Calculated properties

We ran LDA on rhombohedral Ti2NbTa2C5 in #160 and found that its mean density of states in a window of roughly ±0.2 eV centred on EF is 0.314 states/eV per atom.
When monoclinic MnFeNi in #8 is calculated with MEAM (force field), the modulus of rigidity (Hill average) is 55.14 GPa, the E_VRH is 148.8 GPa, the νH is 0.349, the polycrystalline P-wave velocity is 5.457 km s⁻¹, the transverse elastic wave velocity in the polycrystal is 2.628 km s⁻¹ and the elastic-constant Debye temperature TD is 386.9 K. As measured, MnFeNi (alloy, Fm-3m) has a shear modulus of 76.1 GPa (293 K).
When monoclinic LuScSi2O7 in #5 is calculated with vdW-DF-cx, the mean atomic volume is 12.0 Å³/atom.
When trigonal Hg3In2S6 in #156 (+2% [11-20] uniaxial strain) is calculated with rev-vdW-DF2, the strain energy is 0.818 meV per atom and the uniaxial normal stress (compression negative) is 0.529 GPa.
When hexagonal SnCdTe2 in #187 (at a pressure of 4 GPa) is calculated with rev-vdW-DF2, the cell length a is 4.228 Å, the unit-cell edge length c is 16.67 Å, the D_calc is 6.258 g/cm^3, the mean nearest-neighbour (NN) spacing is 2.831 Å, the shortest Sn–neighbor distance in the first coordination shell is 2.937 Å and the distance from Sn to its farthest first-shell neighbor is 2.937 Å.
We ran vdW-DF on InAlO3 in R3m (remark: doubtful: it includes the strain energy of another functional's geometry) and found that its ΔEf is -2.06 eV/atom.
We ran PBEsol on a two-dimensional structure of ordered ReSe1.5S0.5 (+1.5% in-plane biaxial strain) and found that its mean nearest-neighbour (NN) spacing is 2.428 Å, its geometric thickness (center to center of the outermost atoms) is 3.567 Å, its shortest Se–neighbor distance in the first coordination shell is 2.429 Å and its distance from Se to its farthest first-shell neighbor is 2.638 Å.
When rhombohedral LaScSb2O6 in #160 is calculated with LDA, the mean atomic volume is 17.1 Å³/atom.
We ran LDA on monoclinic ordered Ge0.25Si0.75O2 in #12 (biaxial ε∥ = +2.25%, (010) plane) and found that its effective mass of electrons is 0.46 m_0.
When WC-type niobium nitride is calculated with AM05, the mean density of states in a window of roughly ±0.2 eV centred on EF is 0.119 states/eV per atom.
When rhombohedral ordered Ge0.5Si1.5C3 in #160 (at a pressure of 8 GPa) is calculated with vdW-DF-cx, the mean density of states in a window of roughly ±0.2 eV centred on EF is 0.222 states/eV per atom.
We ran PBE+U on orthorhombic LiNb2VO8 in #59 and found that its maximum spin magnetic moment on a single atom is 0.000 μ_B.